Benchmark for ZnMn3Nb2O9 (P3c1)

Volume
- calculated, r2SCAN+U: 11.54 Å³/atom
- measured: 11.59 Å³/atom (diffraction)